First-principles data

Q: What does DFT (PBEsol) give for Ca6SeSTe4 in C2/m, No. 12 (remark: without LO-TO splitting)?
A: The highest zone-center phonon is 243 cm⁻¹.

Task: estimate the SevenNet-0 (machine-learned potential) result for WPt5 in P-62m, No. 189 (uniaxial [1-100] strain of +3%).
Answer: energy relative to the unstrained cell 6.027 meV/atom and uniaxial stress, positive in tension 3.547 GPa

Q: What does HSE06 hybrid DFT give for Mg2AlNbO6 in Fm-3m, No. 225?
A: The density is 4.094 g/cm³, the mean distance to the nearest neighbour is 2.013 Å, the lattice constant a is 7.542 Å and the mean distance from the Mg site to its 12 nearest neighbours is 2.667 Å.

Q: What does DFT-LDA give for GaAlAsBi in P3m1?
A: The volume is 26.7 Å³ per atom.

Task: estimate the DFT-LDA result for CaO4 in P2/m, No. 10.
Answer: volume 11.6 Å³ per atom

Task: estimate the r2SCAN meta-GGA result for SnPtS4 in Imma, No. 74 (remark: without LO-TO splitting).
Answer: highest zone-center phonon 345 cm⁻¹

Task: estimate the HSE06 hybrid DFT result for YSc2Al6 in P6/mmm, No. 191.
Answer: formation energy -0.52 eV per atom

Task: estimate the DFT (PBEsol) result for ZrNb2WP4 in Pmm2, No. 25.
Answer: lowest optical phonon at the zone centre (negative if imaginary) 84.37 cm⁻¹, electron-phonon coupling constant λ 0.207 and electrons' mean free path at 300 K 7.368 nm

Q: What does DFT (PBEsol) give for In2Ga3AlP6 in P-4m2, No. 115?
A: The lowest optical phonon at the zone centre (negative if imaginary) is 54.08 cm⁻¹.

Q: What does r²SCAN+D3(BJ) give for SO2 in P1, No. 1 (at 2 gigapascals)?
A: The volume is 15.3 Å³ per atom.
When SO2 (Aea2) at ambient pressure is measured, the volume is 18.45 Å³/atom (143 K, diffraction).

Task: estimate the r2SCAN meta-GGA result for Ga3Al2As2Sb3 in R3m, No. 160.
Answer: electron effective mass 0.08 electron masses

Q: What does DFT (PBEsol) give for Ir2Cu in I4/mmm, No. 139?
A: The lowest optical phonon at the zone centre (negative if imaginary) is 144.4 cm⁻¹, the resistivity from phonons at 300 K (in the basal plane) is 12.37 μΩ cm, the resistivity from phonons at 300 K (along c) is 10.67 μΩ cm, the electron-phonon coupling constant λ is 0.364 and the electrons' mean free path at 300 K is 6.955 nm.